| Compound | Symmetry | Case | Method | Remark | Result | experimental value |
|---|---|---|---|---|---|---|
| gold difluoride | - | freestanding sheet | DFT (PBEsol) | doubtful: it relaxed to a cell whose proportions differ from the given one's by over 8% | work function 6.21 eV | - |
| copper antimony disulfide | Pnma, no. 62 | - | DFT-LDA | - | electron effective mass 0.62 electron masses | - |
| WMoSTe$_{3}$ | P3m1, no. 156 | +1% biaxial strain in the (0001) plane | rev-vdW-DF2 | - | energy relative to the unstrained cell 2.401 meV/atom; mean in-plane stress, positive in tension 1.711 GPa | - |
| TaSnSe$_{4}$ | P-3m1, no. 164 | +3% biaxial strain in the (0001) plane | SCAN | - | density of states within about 0.2 eV of the Fermi level 0.377 states/eV per atom | - |
| ordered GaP$_{0.25}$As$_{0.75}$ | Fmm2, no. 42 | - | GFN1-xTB (tight binding) | - | energy relative to the Pmm2 order -1.695 meV/atom | - |
| Hf2VPtSi4 | Pm | +1% uniaxial strain along [100] | r2SCAN meta-GGA | - | lattice constant a 5.130 Å; lattice constant b 3.593 Å; lattice constant c 6.953 Å; density 9.295 g/cm³; mean distance to the nearest neighbour 2.497 Å; shortest distance from V to its first shell of neighbours 2.504 Å | - |
| zinc-blende ZnO | - | -0.5% biaxial strain in the (111) plane | GW (G₀W₀@PBE) | - | theoretical band gap 1.70 eV | unstrained ZnO (zinc blende, F-43m): band gap = 3.27 eV |
| ZrSnSe$_{4}$ | - | freestanding sheet, +0.75% biaxial strain in its plane | revPBE | - | work function 5.90 eV | - |
| ordered Sn$_{0.5}$Ge$_{0.5}$O$_{2}$ | I4$_{1}$md, no. 109 | -1.5% biaxial strain in the (001) plane | r2SCAN meta-GGA | - | electron effective mass 0.22 electron masses | - |
| Fe$_{3}$CoB$_{4}$ | Pm, no. 6 | - | DFT (PBE) | - | shortest distance from Co to its first shell of neighbours 2.100 Å; longest distance from Co to its first shell of neighbours 2.135 Å | - |
| Pt$_{5}$SSe$_{6}$Te$_{3}$ | P3m1, no. 156 | - | r²SCAN+D3(BJ) | - | theoretical band gap 0.00 eV | - |
| NbWMo2Se8 | Pmm2 | +3% biaxial strain in the (010) plane | PBE+D3(BJ) | - | volume 20.9 Å³ per atom | - |
| titanium dioxide-II | - | +1.6% uniaxial strain along [001], other dimensions held | LAK | - | theoretical smallest direct gap 3.007 eV | unstrained TiO2 (anatase, I41/amd): smallest direct gap = 3.5 eV |
| cubic DyRh3C | Pm-3m, #221 | - | MACE-MPA-0 (machine-learned potential) | - | volume 14.4 Å³ per atom | - |
| lead tellurite | P2$_{1}$/m, no. 11 | - | DFT (PBEsol) | - | hole mass (harmonic mean over directions) 1.257 m_e | - |
| Ge$_{4}$NH$_{4}$Cl | - | freestanding sheet | revPBE | doubtful | ionization energy 4.50 eV | - |
| Co$_{2}$Ni$_{2}$SiGe | P3m1, no. 156 | - | SCAN | - | density of states within about 0.2 eV of the Fermi level 0.480 states/eV per atom; spin polarisation near the Fermi level -7.67 %; largest spin moment on one atom 1.155 μB | - |
| PbHf3Se8 | Cmmm | +1.5% uniaxial strain along [010] | DFT (PBEsol) | - | volume 27.0 Å³ per atom | - |
| MnFe$_{2}$CoNi$_{8}$ | C2/m, no. 12 | +2% uniaxial strain along [100] | SevenNet-0 (machine-learned potential) | - | volume 11.2 Å³ per atom | - |
| Nb2SnO6 | P-3m1 | at 6 GPa | r2SCAN meta-GGA | - | change in volume -3.610 % | - |
| tetragonal lead titanate | - | - | DFT (PBEsol) | - | lattice constant a 3.875 Å; lattice constant c 4.207 Å; density 7.967 g/cm³; mean distance to the nearest neighbour 1.996 Å | a = 3.896 Å (perovskite cell, c/a 1.063), density = 7.9 g/cm³ (single crystal) |
| rutile nickel fluoride | - | - | DFT (PBE) | - | volume 11.5 Å³ per atom | volume = 11.11 Å³/atom (diffraction) |
| MnPtGa | P63/mmc | -2.4% biaxial strain in the (0001) plane | DFT-LDA | - | strain normal to the (0001) plane 1.960 % | - |
| ordered Hf$_{0.5}$Zr$_{0.5}$N | P-6m2, no. 187 | - | DFT-LDA | - | density of states within about 0.2 eV of the Fermi level 0.269 states/eV per atom | - |
| In$_{3}$PSb$_{2}$ | I-4m2, no. 119 | - | PBE+D3(BJ) | - | volume 32.0 Å³ per atom | - |
| RbCoTa$_{2}$O$_{7}$ | Pmma, no. 51 | - | PBE+U | - | magnetic moment 0.18 μB per atom | - |
| AuCuSn$_{8}$ | C222, no. 21 | - | optB88-vdW | doubtful | density of states within about 0.2 eV of the Fermi level 0.513 states/eV per atom | - |
| TaNb$_{3}$V$_{2}$N$_{6}$ | P3m1, no. 156 | +1.5% biaxial strain in the (0001) plane | r2SCAN meta-GGA | - | lattice constant a 2.935 Å; lattice constant c 16.72 Å; density 8.595 g/cm³; mean distance to the nearest neighbour 2.184 Å; shortest distance from Ta to its first shell of neighbours 2.217 Å; longest distance from Ta to its first shell of neighbours 2.220 Å | - |
| α-titanium | - | -0.8% biaxial strain in the (10-10) plane | DFT-LDA | - | lattice constant c 4.491 Å; density 4.982 g/cm³; mean distance to the nearest neighbour 2.777 Å; shortest distance from Ti to its first shell of neighbours 2.777 Å; longest distance from Ti to its first shell of neighbours 2.877 Å; strain normal to the (10-10) plane 0.853 % | unstrained Ti (P63/mmc): density = 4540 kg/m³ (at STP); unstrained Ti (hcp, P63/mmc): a = 2.95, c = 4.71 Å |
| Na2GeO3 | Cmc21 | - | DFT (PBEsol) | - | lattice constant a 10.88 Å; lattice constant b 6.251 Å; lattice constant c 4.911 Å; density 3.314 g/cm³; mean distance to the nearest neighbour 1.931 Å | a = 10.85, b = 6.21, c = 4.91 Å (diffraction, on the paper's own axes), density = 3.31 g/cm³ (295 K) |
| ordered ZnS$_{0.5}$Se$_{0.5}$ | P3m1, no. 156 | +3% uniaxial strain along [11-20] | AM05 | - | energy relative to the unstrained cell 4.619 meV/atom; uniaxial stress, positive in tension 2.421 GPa | - |
| VWN$_{2}$ | Pmm2, no. 25 | - | LAK | - | theoretical band gap 0.00 eV | - |